Simulation summary

Calculations on tetragonal IrRh4In5 (P4/mmm) with r2SCAN yield a computed electronic band gap of 0.00 eV.
With rev-vdW-DF2, we obtain for Nb3Ta2N5 (Cm) a computed electronic band gap of 0.00 eV.
With r2SCAN, we obtain for a (010)-oriented surface of monoclinic Li3OsO4 (C2/m) (7.2 Å film) (remark: not the ground state) a computed electronic band gap of 0.00 eV.
With HSE06, we obtain for a (100)-oriented surface of tetragonal TaV2Co5 (I4/mmm) (3.6 Å film) a computed electronic band gap of 0.00 eV.
With HSE06, we obtain for a (100)-oriented surface of tetragonal Sc3SnO (P4/mbm) (12.3 Å film) a computed electronic band gap of 0.00 eV.
With SG4, we obtain for Sr2Pd3AuSnGe3 (Cm) a computed electronic band gap of 0.00 eV.
With LAK, we obtain for Al2BNAsP (Cm) a computed electronic band gap of 0.95 eV.
With HSE12s, we obtain for rhombohedral BaZn2Al (R-3m) a computed electronic band gap of 0.00 eV.
Calculations on a (010)-oriented surface of orthorhombic Rb2ZnGe (Cmcm) (15.7 Å film) with vdW-DF2 yield a computed electronic band gap of 0.00 eV.
With GW (G0W0@r²SCAN), we obtain for triclinic BiSbP2S2 (P1) a computed electronic band gap of 1.51 eV.
Calculations on a (11-20) surface slab of Ca2SF2 (about 10 Å thick (on the ordered crystal's own axes)) with HSE06 yield a computed electronic band gap of 3.96 eV.
With rVV10, we obtain for monoclinic Pb2SnBr6 (C2/m) a computed electronic band gap of 1.91 eV.
With HSE06, we obtain for Pb4SSe3 (C2/m) a computed electronic band gap of 0.81 eV.
Calculations on a (010)-oriented surface of monoclinic ordered Mg0.5Hg0.5S (Cm) (8.2 Å film) with HSE06 yield a computed electronic band gap of 2.76 eV.
Calculations on K3CrH6 (Fm-3m) with HSE06 yield a computed electronic band gap of 4.74 eV.
With TASK, we obtain for tetragonal ordered Cd0.6Hg0.4S0.8Se0.2 (I-4m2) a computed electronic band gap of 1.15 eV.
Calculations on TaNb5W (Cm) with r2SCAN yield a computed electronic band gap of 0.00 eV.
With HSE06, we obtain for a (100) surface slab of CaPt2Ga2 (about 8 Å thick (on the ordered crystal's own axes)) a computed electronic band gap of 0.00 eV.
With SG4, we obtain for a (10-10)-oriented surface of hexagonal Sc2ZnAl3 (P63/mmc) (4.6 Å film) a computed electronic band gap of 0.00 eV.
Calculations on a (110) surface slab of Zr3Se (about 8 Å thick, with Ti for the outermost Zr) with HSE06 yield a computed electronic band gap of 0.00 eV.
Calculations on the (110) surface of Zr3Au (P4/mmm) (9.0 Å film) with r²SCAN+SOC yield a computed electronic band gap of 0.00 eV. When bulk Zr3Au (Pm-3n) is measured, the band gap is 0 eV (a metal, no gap).
With HSE06, we obtain for a (100)-oriented surface of paramontroseite vanadium(IV) oxide (Pnma) (4.6 Å film) (remark: doubtful) a computed electronic band gap of 1.23 eV. When bulk VO2 (monoclinic, P21/c) is measured, the band gap is 0.7 eV (low-temperature semiconducting phase).
Calculations on AcOBr (P4/nmm) with HSE06 yield a computed electronic band gap of 5.50 eV.
Calculations on tetragonal Ti2FePtSb2 (I-42d) with vdW-DF3-opt2 yield a computed electronic band gap of 0.86 eV.